DFT results

When HfV3O8 [P-4m2] is calculated with PBEsol, the computed E_gap is 0.00 eV. Measurements on LiBr0.2Cl0.8 (alloy, Fm-3m) find a highest zone-centre phonon of 189 cm⁻¹ (film, 295 K, far-infrared transmission minimum). We ran PET-OMat-S (machine-learned potential) on Li₅Cl₄Br [I4/mmm] (remark: without LO-TO splitting) and found that its ω_max(Γ) is 358 cm-1. When HfZr3O8 [I-42m] is calculated with HSE06@PBE, the computed E_gap is 6.18 eV. We ran PBE on AsAl₂BN₄ [Pm] and found that its lattice constant a is 5.188 angstrom, its cell length b is 2.884 angstrom, its cell length c is 5.222 angstrom, its D_calc is 4.159 g/cm³, its ⟨dNN⟩ is 1.766 angstrom and its angle between the a and c axes of the conventional cell is 90.42 °.